First-principles data

crystal & space group & case & theory & remark & result & experiment \\
\hline
L12 Fe$_{3}$Ga & - & +0.75% [111] uniaxial strain & DFT-PBEsol & - & V/N 11.7 Å³/atom & unstrained Fe3Ga (Pm-3m): volume 12.67 Å³/atom (diffraction) \\
CaLaFe$_{4}$Ge$_{4}$ & P4/mmm, #123 & - & DFT-PBEsol & - & polycrystalline shear wave velocity 2.741 km/s; Θ$_{D}$ (elastic) 359.0 K & - \\
Cs$_{2}$Rb$_{2}$HgSb$_{2}$ & R-3m, #166 & +2% (0001) biaxial strain & DFT-r2SCAN & - & average electron effective mass 0.29 m_e & - \\
Sn$_{2}$WMoTe$_{8}$ & P3m1, #156 & - & DFT (LDA) & - & reflectance (589 nm) 45.22 %; real part of the complex refractive index at 589 nm 3.643; optical extinction coefficient at a wavelength of 589 nm 2.245; real part of the complex refractive index at 193 nm 1.123; optical extinction coefficient at a wavelength of 193 nm 2.123 & - \\
NiS$_{2}$ & P6$_{3}$mc, #186 & - & DFT (LDA) & - & electronic density of states near the Fermi level (within about 0.2 eV) 0.374 states/eV per atom & - \\
Zr$_{4}$C$_{2}$AsSe & P-6m2, #187 & - & DFT-PBEsol & - & formation energy -1.20 eV atom⁻¹ & - \\
C$_{18}$H$_{10}$Cl$_{2}$O$_{2}$S$_{2}$ & P-1, #2 & uniaxial ε_[100] = -3.6%, ε$_{⊥}$ = 0 & rVV10 & - & min. optical phonon freq. at Γ (imag. as negative) 62.94 cm^-1 & - \\
SbGaF$_{6}$ & R-3, #148 & - & DFT (LDA) & doubtful & average electron effective mass 0.85 m_e & - \\